First-principles data

PET-MAD-S 1.6 (machine-learned potential) run on Ru2Y3Ge4 (C2/m, No. 12) (remark: without LO-TO splitting) finished: top optical phonon = 274 cm-1
HSE06 run on D019 InTi3 (P63/mmc, No. 194) finished: calculated band gap = 0.00 eV
GW (G0W0@r2SCAN) run on cinnabar-type mercury monoxide, Zn incorporated on the Hg sublattice, on 1 of 12 sublattice sites finished: calculated widest gap near the Fermi level = 2.453 eV, calculated gap between filled and empty levels = 2.453 eV; vs experiment: undoped HgO (Pnma): band gap = 2.2 eV (at an unstated temperature)
r2SCAN+SOC run on IrRuLaAsP (C2221, No. 20) finished: energy of formation = -0.99 eV/atom
r2SCAN+rVV10 run on Al4Ni3Pt (I4/mmm, No. 139), neutral Al antisite on the Pt site, 32-atom supercell, referenced to the pure elements finished: defect formation energy = 2.38 eV
LDA run on CuSrAs (P63/mmc, No. 194), (11-20) slab, slab thickness = 6.3 Å (remark: doubtful: the gap is so narrow that the bands may be crossed or inverted) finished: calculated smallest direct gap = 0.102 eV
DD-RSH-CAM run on delafossite CuYO2 (R-3m, No. 166) finished: calculated widest gap near the Fermi level = 5.001 eV, calculated gap between filled and empty levels = 5.001 eV; vs experiment: CuYO2 (phase not stated): optical gap = 3.5 eV
EAM (force field) run on NiPt2Co (I4/mmm, No. 139) finished: bulk modulus = 223 GPa
HISS run on Fr4OCl2 (I4/mmm, No. 139), (100) slab, slab thickness = 5.8 Å (remark: doubtful: it includes the strain energy of another functional's geometry) finished: surface energy = 0.05 J/m2
r2SCAN run on CuIn2S2Se2 (C2), neutral S vacancy, 35-atom cell finished: density of states within about 0.4 eV of the Fermi level = 0.575 states/eV per atom
r2SCAN+rVV10 run on cubic GaV4S8 finished: calculated band gap = 0.00 eV; vs experiment: band gap = 0.26 eV (cubic lacunar spinel, single crystal, 300 K, infrared reflectivity)
PBEsol run on HfSrP2 (R3m, No. 160) finished: volume = 22.1 Å³/atom
SevenNet-l3i5 (machine-learned potential) run on Pd3Co2 (R-3m, No. 166), (10-11) slab, slab thickness = 6.9 Å finished: surface energy = 1.31 J/m2
r2SCAN run on AgPdSc (I4mm, No. 107), (110) slab, slab thickness = 9.7 Å finished: mean distance to the nearest neighbour = 2.720 Å, distance between the film's outermost nuclei = 7.272 Å, shortest distance between two atoms = 2.641 Å
HSE12 run on Zn2OS (I-42d, No. 122), (110) slab, slab thickness = 3.5 Å finished: calculated smallest direct gap = 4.426 eV
HSE06 run on dimagnesium silicide (P4/nmm, No. 129), neutral Mg antisite on the Si site, 24 atoms per supercell (remark: doubtful) finished: density of states within about 0.4 eV of the Fermi level = 0.235 states/eV per atom